Computed values

Task: estimate the GGA-PBEsol result for chalcopyrite CdSnAs2.
Answer: volume 28 Å³ per atom

Task: estimate the GGA-PBEsol result for Pd2Si (P-62m).
Answer: volume 14 Å³ per atom
Experimentally, it has a volume of 13.94 Å³/atom (diffraction).

Q: What does optB88-vdW give for cubic Ba2ZrTiO6 (Fm-3m, no. 225)?
A: The volume is 14 Å³ per atom.

Q: What does CHGNet 0.3.0 (machine-learned potential) give for rhombohedral CoNiTi2O6 (R3, no. 146)?
A: The volume is 10 Å³ per atom.